Simulation summary

According to PBEsol, Ba₅SrTi₄O₁₄ (barium strontium titanium oxide) [Amm2, No. 38] has a cell volume per atom of 14 Å3/atom.
At the PBEsol level, HfMn2Ni9 [P4/mmm] (-0.75% uniaxial strain along [100]) shows a cell volume per atom of 11 Å3/atom.
At the rev-vdW-DF2 level, Sb2S2Se [R-3m] shows a cell volume per atom of 25 Å3/atom.
At the r2SCAN level, Eu₂Zn₂SiGe [P6̄m2, No. 187] shows a cell volume per atom of 22 Å3/atom.
At the HSE06 level, the Au-Pt compound Au₇Pt [I4/mmm, No. 139] shows a cell volume per atom of 17 Å3/atom.
According to r²SCAN+D3(BJ), C₆H₁₀S₂ [P2₁/c, No. 14] (-0.75% equibiaxial strain in (001)) has a cell volume per atom of 10 Å3/atom.
According to HSE12s+SOC, NaLiPb₂S₃ (sodium lithium lead sulfide) [Cm, No. 8] has a cell volume per atom of 26 Å3/atom.
According to r2SCAN, the Mo-Al compound Mo₂Al₃ [I4/mmm, No. 139] (-2.4% equibiaxial strain in (001)) has a cell volume per atom of 15 Å3/atom.
At the PBEsol level, the Ni-Ag compound NiAg₆ [I4/mmm, No. 139] shows a cell volume per atom of 16 Å3/atom.
At the HSE06 level, FrCu3S2 [P-3m1] shows a cell volume per atom of 30 Å3/atom.
At the LDA level, Tl₂TeO₄ [I4/mmm, No. 139] shows a cell volume per atom of 15 Å3/atom.
According to SevenNet-0 (machine-learned potential), Mg₂ZrTiO₆ (magnesium zirconium titanium oxide) [R3, No. 146] (+3% equibiaxial strain in (112̄0)) has a cell volume per atom of 12 Å3/atom.
According to PET-OMat-S (machine-learned potential), the Pd-Cu-Sn compound Pd₃Cu₃Sn₂ [Pmmm, No. 47] has a cell volume per atom of 15 Å3/atom.
At the r²SCAN+SOC level, RuGe₂ (ruthenium germanide) [I4/mcm, No. 140] shows a cell volume per atom of 16 Å3/atom.
According to PET-MAD-S 1.6 (machine-learned potential), the Zr-Zn-Bi compound Zr₆ZnBi₂ [P6̄2m, No. 189] has a cell volume per atom of 23 Å3/atom.
At the PBEsol level, Sn₃Ge₂ (tin germanide) [Imm2, No. 44] (-1.5% uniaxial strain parallel to [001]) shows a cell volume per atom of 30 Å3/atom.
At the PBEsol level, the V-Au compound V₈Au [I4/mmm, No. 139] shows a cell volume per atom of 13 Å3/atom.
At the PBEsol level, SmCoSi [P4/nmm] (at 3 GPa) shows a cell volume per atom of 17 Å3/atom.
At the r2SCAN level, chalcopyrite-type ZnSnSb₂ (-1.5% uniaxial strain parallel to [100]) shows a cell volume per atom of 31 Å3/atom.
In experiments on MgSiO3 (Pbca) at ambient pressure, the volume is 10.42 Å³/atom (diffraction). According to PET-OMat-S (machine-learned potential), MgSiO₃ post-perovskite [Cmcm, No. 63] (at p = 1.5 GPa) has a cell volume per atom of 8 Å3/atom.
In the lab, PdSe (P42/mbc) shows a volume of 19.50 Å³/atom (153 K, diffraction). According to LDA, PdSe (palladium selenide) [Fm3̄m, No. 225] has a cell volume per atom of 17 Å3/atom.
When NbB (Cmcm) at ambient pressure is measured, the volume is 11.39 Å³/atom (diffraction). At the PBEsol level, NbB (niobium boride) [I4₁/amd, No. 141] (at p = 10 GPa) shows a cell volume per atom of 11 Å3/atom.
When HgMoO4 (C2/c) is measured, the volume is 13.58 Å³/atom (diffraction). At the PET-OMat-S (machine-learned potential) level, HgMoO₄ (mercury molybdenum oxide) [P2/c, No. 13] shows a cell volume per atom of 14 Å3/atom.
According to r2SCAN, the Ta-In-Sn compound Ta₆InSn [Pm3̄, No. 200] has a cell volume per atom of 19 Å3/atom.